Computed values

At the PBE level, MoCoSi2 [P4/mmm] (remark: without LO-TO splitting) shows a maximum zone-center phonon frequency (no LO-TO splitting) of 333 cm^-1.
At the r2SCAN level, ZrTa3C4 [C2/m] (-0.5% biaxial strain in the (001) plane) shows an a-axis lattice constant of 10.05 Å, a lattice constant b of 4.503 Å, a c-axis lattice parameter of 9.057 Å, a D_calc of 12.35 g/cm3, an average nearest-neighbor distance of 2.232 Å and a shortest center-to-vertex distance in the C coordination polyhedron of 2.211 Å.
According to LDA, wurtzite AlSb (under biaxial strain of -2.25% in the (101̄0) plane) (remark: without LO-TO splitting) has a maximum zone-center phonon frequency (no LO-TO splitting) of 342 cm^-1. As measured, unstrained AlSb (F-43m) has a highest zone-centre phonon of 319 cm⁻¹ (infrared reststrahlen reflectivity).
At the PBEsol level, YCoS₃ [No. 221] shows an E_form of -0.83 eV/atom.
According to RPBE, C14 TaCo₂ (spin-unpolarized) (remark: doubtful: it includes the strain energy of another functional's geometry) has an energy relative to the ferromagnetically initialized state of 2.92 meV per Co atom.
According to PBE, IrAl₃ [No. 12] has an average Ir-site bond length (12 nearest neighbors) of 2.746 Å.
At the PBEsol level, Li₂NbOsO₆ [No. 146] (under biaxial strain of -0.8% in the (0001) plane) shows a net magnetization of 0.10 μB per atom.
At the PBEsol level, W₂MoSi₆ [No. 21] ((100) in-plane biaxial strain of +1.6%, no out-of-plane cell relaxation) shows a strain energy per atom of 11.75 meV/atom and a mean biaxial stress (tension positive) of 8.618 GPa.
At the rev-vdW-DF2 level, Sr₂SnTiO₆ [No. 225] (+2.4% uniaxial strain parallel to [110]) shows a theoretical bandgap of 3.02 eV.
According to WC, Pb₂ZrTiO₆ [No. 225] has a hole eff. mass (directional harmonic avg.) of 0.449 m_e.
At the MACE-MPA-0 (machine-learned potential) level, B2 AgGd (remark: without LO-TO splitting) shows a maximum zone-center phonon frequency (no LO-TO splitting) of 95 cm^-1.
At the PET-OMAD-S+D3(BJ) (machine-learned potential) level, Ga₂B₄N₃P₃ [No. 38] (remark: without LO-TO splitting) shows a maximum zone-center phonon frequency (no LO-TO splitting) of 1350 cm^-1.
At the PBEsol level, NiMnSb [No. 119] (at the lattice parameters of CuMnSb) shows a net magnetization of 0.00 μB per atom. Measurements on unstrained NiMnSb (C1b, F-43m) find a saturation moment per atom of 1.28 μB.
At the LDA level, SiIn [No. 119] shows a density of states within about 0.2 eV of the Fermi energy of 0.508 states/eV per atom and an average Fermi velocity of 10.14 10⁵ m/s.
According to PBE, CsCl-type AgZn (under biaxial strain of +1% in the (001) plane) has a theoretical bandgap of 0.00 eV. Measurements on unstrained AgZn (phase not stated) find a band gap of 0 eV (metallic, no gap).
According to PET-OMat-S (machine-learned potential), L12 Pt₃Sn [No. 221] (under an applied pressure of 2 GPa) has an atomic volume of 16.6 A^3/atom. As measured, Pt3Sn (Pm-3m) at ambient pressure has a volume of 16.00 Å³/atom (diffraction).
According to HSE06, Ba3SnTi2O9 [P4/mmm] (at 15 GPa) has a theoretical Eg^dir of 3.458 eV.
According to PET-OMAD-S (machine-learned potential), ZnCl₂ [No. 33] (-1.6% uniaxial strain parallel to [010]) has an atomic volume of 25.4 A^3/atom. Experimentally, unstrained ZnCl2 (P21/c) has a volume of 25.33 Å³/atom (diffraction).
At the revPBE level, FeNi₂O₄ [No. 227] (remark: doubtful) shows a density of states within about 0.4 eV of the Fermi energy of 0.756 states/eV per atom.
According to PBE, Pb₂HfSnO₆ [No. 123] (under an applied pressure of 2.5 GPa) has a (V − V0)/V0 of -1.518 %.
According to r2SCAN+rVV10, Hf₂TiO₆ [No. 164] has an average electron effective mass of 2.23 m_e.
According to GFN1-xTB (tight binding), an atomically thin sheet of ordered Mo₀.₅W₀.₅S₂ (biaxial in-plane strain ε = +3%) has a strain energy per atom of 19.80 meV/atom and an average in-plane stress σ2D (+ tensile, − compressive) of 3.299 N/m.
At the MACE-MPA-0 (machine-learned potential) level, ScAlB₂N₄ [No. 1] (P1 ordering, 56% unlike pairs) (remark: doubtful: the cells may differ in a second way, such as a distortion that only some of them made, so their differences needn't come from the stated change) shows an atomic volume of 11.1 A^3/atom.
According to PBE+D3(BJ), LiBiBr₄ [No. 12] (remark: doubtful) has a hole eff. mass (directional harmonic avg.) of 1.143 m_e.
According to LDA, CdZnSSe [P3m1] has an atomic volume of 22.9 A^3/atom.
At the PET-MAD-S 1.6 (machine-learned potential) level, alpha-LiAlO₂ (under biaxial strain of -2.4% in the (0001) plane) shows a strain energy per atom of 15.30 meV/atom and a mean biaxial stress (tension positive) of -13.48 GPa.
At the HSE06 level, ScInO₃ [No. 155] shows a theoretical bandgap of 4.50 eV.
At the PBEsol level, Mg2ScNbO6 [P4/mmm] shows an average electron effective mass of 0.30 m_e.
At the PBE level, ordered TiSi₀.₅Ge₀.₅ [No. 10] shows a density of states within about 0.2 eV of the Fermi energy of 0.554 states/eV per atom.
According to r2SCAN, defect chalcopyrite HgGa₂Se₄ has an average electron effective mass of 0.14 m_e.
According to RPBE, MgSiN2 [P3m1] (remark: without LO-TO splitting) has a maximum zone-center phonon frequency (no LO-TO splitting) of 1015 cm^-1. When MgSiN2 (wurtzite-derived orthorhombic, Pna21) is measured, the highest zone-centre phonon is 1026 cm⁻¹ (powder, Raman).
According to WC+U, MnO [No. 166] has a net magnetization of 0.00 μB per atom.